As measured, unstrained WSe2 (P63/mmc) has a highest zone-centre phonon of 310 cm⁻¹ (resonant Raman scattering).
Task: estimate the rev-vdW-DF2 result for 2H-tungsten diselenide (uniaxial strain ∥ [11-20]: -1.5%) (remark: without LO-TO splitting).
Answer: highest zone-center phonon 302 cm⁻¹

Q: What does PET-OMat-S (machine-learned potential) give for VPd6In (P4/mmm) (remark: without LO-TO splitting)?
A: The highest zone-center phonon is 214 cm⁻¹.

Q: What does r2SCAN give for cesium orthovanadate (No. 121) (remark: without LO-TO splitting)?
A: The highest zone-center phonon is 823 cm⁻¹.

Q: What does PET-OMat-S (machine-learned potential) give for Cu2ZnSrAs2 (No. 164) (remark: without LO-TO splitting)?
A: The highest zone-center phonon is 170 cm⁻¹.